First-principles data

DFT (PBEsol) run on Cd₂PI (P3m1, #156) finished: mean atomic volume = 31 Å³ per atom
PET-OMAD-S+D3(BJ) (machine-learned potential) run on NaLiTaNbO₆ (R3, #146), -1.6% biaxial strain in the (0001) plane finished: mean atomic volume = 11 Å³ per atom
PET-OMat-S (machine-learned potential) run on Fe₂PtPd₂Ni₃ (Pmm2, #25) finished: mean atomic volume = 13 Å³ per atom
GFN1-xTB (tight binding) run on CuAu-I Al₀.₅Ga₀.₅As finished: mean atomic volume = 23 Å³ per atom
rev-vdW-DF2 run on NbWTe₄ (P6̄m2, #187), -1% uniaxial strain along [1-100] finished: mean atomic volume = 26 Å³ per atom
SevenNet-l3i5 (machine-learned potential) run on Ni2GaBi (Pmn21), +1.5% uniaxial strain along [001] finished: mean atomic volume = 16 Å³ per atom
DFT (PBEsol) run on BaCaZrSnO₆ (F4̄3m, #216) finished: mean atomic volume = 14 Å³ per atom
DFT (PBEsol) run on calcite-type FeBO₃, -0.8% uniaxial strain along [0001] (remark: not the ground state) finished: mean atomic volume = 9 Å³ per atom [observed: unstrained FeBO3 (R-3c): volume = 8.95 Å³/atom (diffraction)]